Computed values

## copper metaborate CuB2O4
DFT-HSE06 results
magnetic moment: 0.10 μB/atom

## Mo5Ge3 (space group P63/mcm)
DFT (LDA) results
magnetic moment: 0.00 μB/atom

## cubic LaH2
optB86b-vdW results
magnetic moment: 0.00 μB/atom

## LaCoGe3 (space group I4mm)
vdW-DF3-opt2 results
magnetic moment: 0.00 μB/atom

## Cu3Au-type ScPt3
BLYP results
magnetic moment: 0.00 μB/atom

## alpha-KYbW2O8
r2SCAN0 results
remark: in its own antiferromagnetic order
magnetic moment: 0.00 μB/atom

## Cr2N (space group P-31m)
r2SCAN+rVV10 results
remark: in its own antiferromagnetic order
magnetic moment: 0.00 μB/atom

## ZnCr2O4 (space group Fd-3m)
DFT-PBEsol results
remark: in its own antiferromagnetic order
magnetic moment: 0.00 μB/atom

## CeSi (space group Pnma)
PBE+D3 results
magnetic moment: 0.34 μB/atom
measured: saturation moment per atom = 0.875 μB (orthorhombic FeB-type, single crystal)

## TaMn2 Laves phase
DFT (LDA) results
magnetic moment: 0.00 μB/atom

## gamma′-Fe4N
rVV10 results
magnetic moment: 1.96 μB/atom
measured: saturation moment per atom = 1.77 μB

## lawrencite (FeCl2)
DFT (LDA) results
remark: in its own antiferromagnetic order
magnetic moment: 0.00 μB/atom
measured: saturation moment per atom = 1.467 μB (single crystal, in a saturating field, 4.2 K, saturation magnetisation above the metamagnetic transition)

## filled skutterudite LaFe4Sb12
BLYP results
magnetic moment: 0.06 μB/atom

## CeCo3B2 (space group P6/mmm)
RPBE results
magnetic moment: 0.00 μB/atom

## Ca3Fe2Si3O12 (space group Ia-3d)
BLYP results
remark: in its own antiferromagnetic order
magnetic moment: 0.00 μB/atom

## Heusler Co2MnSi (space group Fm-3m)
revTPSS results
magnetic moment: 1.25 μB/atom
measured: saturation moment per atom = 1.27 μB (full-Heusler, bulk)

## monoclinic MoO2
PBE+D3 results
magnetic moment: 0.00 μB/atom

## Heusler Ni2VSn
OFR2 results
remark: in its own antiferromagnetic order
magnetic moment: 0.00 μB/atom

## GdRu2 (space group P63/mmc)
r2SCAN+D3 results
magnetic moment: 2.12 μB/atom
measured: saturation moment per atom = 2.1 μB (MgZn2 type, 0 K)

## LaV2Al20 (space group Fd-3m)
vdW-DF2 results
magnetic moment: 0.00 μB/atom

## ilmenite NiTiO3 (space group R-3)
r2SCAN+U results
remark: in its own antiferromagnetic order
magnetic moment: 0.00 μB/atom
measured: saturation moment per atom = 0.446 μB (in a saturating field, 1.5 K, pulsed-field magnetisation)

## V6O13 (space group C2/m)
DFT-PBE results
magnetic moment: 0.21 μB/atom

## dhcp La (space group P63/mmc)
revPBE results
magnetic moment: 0.00 μB/atom

## KYbSiS4 (space group P21)
revPBE+D3 results
magnetic moment: 0.13 μB/atom

## Heusler Co2MnGe
optB86b-vdW results
magnetic moment: 1.25 μB/atom
measured: saturation moment per atom = 1.232 μB

## tetragonal CsO2
PBE+D3 results
magnetic moment: 0.33 μB/atom

## Eu9MgB20O41S2 (space group P63/m)
revPBE results
magnetic moment: 0.78 μB/atom

## delafossite CuFeO2 (space group R-3m)
LAK results
remark: in its own antiferromagnetic order
magnetic moment: 0.00 μB/atom
measured: saturation moment per atom = 1.25 μB (delafossite, rhombohedral, powder, in a saturating field, 8 K, pulsed-field magnetization)

## triclinic CuWO4 (space group P-1)
optB86b-vdW results
remark: in its own antiferromagnetic order
magnetic moment: 0.00 μB/atom

## CuF (space group F-43m)
revPBE results
magnetic moment: 0.00 μB/atom

## CeIr2 (space group Fd-3m)
DFT (LDA) results
magnetic moment: 0.00 μB/atom

## hexagonal FeGe (space group P6/mmm)
r2SCAN+D3 results
remark: in its own antiferromagnetic order
magnetic moment: 0.00 μB/atom
measured: FeGe (P213): net moment = 0.5 μB/atom (on a bulk sample)